| formula | symmetry | system | method | remark | volume per atom [Å³/atom] | observed |
|---|---|---|---|---|---|---|
| tetragonal Y₃Sc₅N₈ | P4mm | - | r2SCAN+D3(BJ)-ATM | - | 12.6 | - |
| tetragonal ZrSiSe | P4/nmm | - | LDA | - | 17.7 | volume 18.30 Å³/atom (diffraction) |
| ScZr3Ga2 | P-4m2 | - | MS0 | - | 20.5 | - |
| SiF4 | I-43m | at 6 GPa | rVV10 | - | 12.0 | SiF4 (I-43m) at ambient pressure: volume 15.83 Å³/atom (diffraction) |
| monoclinic Si | C2/m | P = 1 GPa | PBEsol | - | 20.6 | Si (Fd-3m) at ambient pressure: volume 20.02 Å³/atom (300 K, diffraction) |
| orthorhombic NiCoLaAs₂ | F222 | - | HSE06 | doubtful | 17.7 | - |
| orthorhombic RhW | Pmma | -1.2% equibiaxial strain in (010) | r²SCAN | - | 14.4 | - |
| monoclinic Bi₂Mg₂O₇ | C2/m | - | PBEsol | - | 14.8 | - |
| orthorhombic NbScO₄ | Pnc2 | - | r²SCAN | - | 11.7 | - |
| BaV2P2 | I4/mmm | - | r2SCAN+SOC | - | 19.7 | - |
| cubic Co₂Si | Fm3̄m | - | PBEsol | - | 11.8 | Co2Si (Pnma): volume 10.89 Å³/atom (diffraction) |
| monoclinic CdTlNaS₂ | C2/m | - | PBEsol | - | 25.1 | - |
| CdZnAl4O8 | R3m | - | SevenNet-l3i5 (machine-learned potential) | - | 10.4 | - |
| NaInSe2 | P-3m1 | - | HSE06 | - | 24.2 | NaInSe2 (R-3m): volume 23.79 Å³/atom (diffraction) |
| Ag2In2SSe3 | C2 | - | r²SCAN | - | 27.1 | - |
| monoclinic SnCaN₂O₈ | C2/m | - | PBEsol | - | 11.2 | - |